Simulation summary

Q: What does r2SCAN give for hexagonal Ga2V4C3 (P63/mmc)?
A: The ΔE_f is -0.54 eV/atom.

Task: estimate the r2SCAN+U result for rhombohedral MoAl3O6 (R3).
Answer: maximum local magnetic moment 1.73 Bohr magnetons, magnetisation μ_0M 0.00 T and energy gain of the FM state over the most stable alternative spin configuration -3 meV per magnetic atom

Q: What does HSE06 give for BaLaZnTaO6 (P21)?
A: The average volume per atom is 13.3 Å³ per atom.

Task: estimate the r2SCAN result for tetragonal PdRuFe7V (P4mm).
Answer: incompressibility 180 GPa

Q: What does r2SCAN+rVV10 give for triclinic Sr14K2Ge3Te9 (P1)?
A: The incompressibility is 32 GPa.

Q: What does r2SCAN, with faces that a learned potential relaxed and DFT didn't give for hexagonal Fe3BaSi3 (P63/m)?
A: The nanoparticle formation energy ΔE_f at a size of 5 nm, using slab models relaxed only with a machine-learned interatomic potential is 0.090 eV/atom.

Task: estimate the r2SCAN+rVV10 result for the (001) surface of monoclinic Cd5S5H2Br2 (P21/m).
Answer: semilocal ionisation potential IP = E_vac − E_V 7.31 eV and electron affinity E_ea calculated with a semilocal XC functional 5.95 eV

Q: What does TASK give for NaAg3Th2O6 (C2/m)?
A: The calculated min. direct gap minus E_g (TASK mGGA) is 0.04 eV.

Task: estimate the r2SCAN result for orthorhombic Pt2NiP6 (Pnnm).
Answer: ΔE_f -0.63 eV/atom

Q: What does r2SCAN+U give for orthorhombic vanadium(V) oxide (Pnnm)?
A: The average volume per atom is 13.0 Å³ per atom.
In experiments on V2O5 (Pmmn), the volume is 12.65 Å³/atom (diffraction).

Q: What does r2SCAN+rVV10 give for orthorhombic VSbO3 (Pnma)?
A: The maximum local magnetic moment is 1.57 Bohr magnetons, the magnetisation μ_0M is 0.40 T and the energy gain of the FM state over the most stable alternative spin configuration is 7 meV per magnetic atom.

Q: What does r2SCAN give for rhombohedral Cu4LiAs2 (R-3m)?
A: The total magnetic moment per atom is 0.00 μ_B/atom.

Q: What does r2SCAN give for rhombohedral Al2GaAg2LiO6 (R-3m)?
A: The shear modulus is 61 GPa and the Young's modulus is 161 GPa.

Task: estimate the r2SCAN0 result for monoclinic CdCa16Ba7Br48 (Cm).
Answer: ρ 3.48 g/cm3

Q: What does r2SCAN give for cubic Ni2O (Pn-3m)?
A: The average volume per atom is 11.3 Å³ per atom.

Q: What does r2SCAN give for the (01-12) surface of trigonal Co2Fe7 (P-3m1)?
A: The surface energy per unit area is 2.71 J/m2.

Q: What does r2SCAN+rVV10 give for orthorhombic Ga3PtLa4 (Pmm2)?
A: The shear modulus is 18 GPa and the Young's modulus is 49 GPa.

Q: What does HSE06 give for tetragonal Zn2Ag2Li2GeSiO8 (P-4)?
A: The total magnetic moment per atom is 0.00 μ_B/atom.

Task: estimate the r2SCAN+rVV10 result for tetragonal ditantalum silicide (I4/mcm).
Answer: average volume per atom 15.9 Å³ per atom

Q: What does r2SCAN give for Mn3Os2Ir4 (I4/mmm)?
A: The ρ is 17.61 g/cm3, the decomposition energy (negative if stable) is 38 meV atom⁻¹, the cohesive energy E_c is 6.30 eV/atom and the Fermi-level density of states is 0.61 per eV per atom.

Task: estimate the r2SCAN+rVV10 result for monoclinic GeSb2Te5 (C2/m).
Answer: ρ 5.34 g/cm3, decomposition energy (negative if stable) 111 meV atom⁻¹, cohesive energy E_c 2.77 eV/atom and Fermi-level density of states 0.50 per eV per atom

Q: What does r2SCAN+rVV10 give for hexagonal AgAc3SiSe7 (P63)?
A: The hole self-trapping energy is 0.04 eV and the separation between the STH level and the top of the valence band is 0.35 eV.

Task: estimate the HSE06 result for monoclinic cadmium pyrovanadate (C2/m).
Answer: calculated E_g^dir 4.35 eV, ρ 4.67 g/cm3 and decomposition energy (negative if stable) -43 meV atom⁻¹

Q: What does r2SCAN+rVV10 give for the (21-30) surface of trigonal Cd5HgTe6 (P31m)?
A: The surface energy per unit area is 0.32 J/m2.

Task: estimate the r2SCAN result for YAu3Zn2 (P-3m1).
Answer: shear modulus 34 GPa and Young's modulus 92 GPa

Q: What does r2SCAN give for orthorhombic RhTiZr (Amm2)?
A: The ρ is 7.61 g/cm3, the decomposition energy (negative if stable) is 109 meV atom⁻¹, the cohesive energy E_c is 5.83 eV/atom and the Fermi-level density of states is 0.78 per eV per atom.

Q: What does r2SCAN+rVV10 give for the (01-15) surface of rhombohedral CdMgCa2As2Te (R3m)?
A: The surface energy per unit area is 0.59 J/m2.

Task: estimate the r2SCAN result for orthorhombic CuNiLa (Pnma).
Answer: incompressibility 75 GPa

Q: What does r2SCAN give for tetragonal hafnium germanate (I41/amd)?
A: The ΔE_f is -2.81 eV/atom.

Task: estimate the the study of a defect (r2SCAN+rVV10, against HSE06's band edges, with one trapped carrier's self-interaction removed) result for substitutional phosphorus on the sulfur site in monoclinic AlGaZnLi2S5 (C2).
Answer: ΔH_f of the defect at E_F = E_VBM + E_g/2 in its most favorable growth limit 0.30 eV

Q: What does r2SCAN+rVV10 give for the (20-1) surface of monoclinic Rb4AsBr3 (P21)?
A: The surface energy per unit area is 0.19 J/m2.

Task: estimate the r2SCAN+rVV10 result for orthorhombic InZn2AsTe2 (Imm2).
Answer: ρ 5.66 g/cm3, decomposition energy (negative if stable) 16 meV atom⁻¹ and cohesive energy E_c 2.81 eV/atom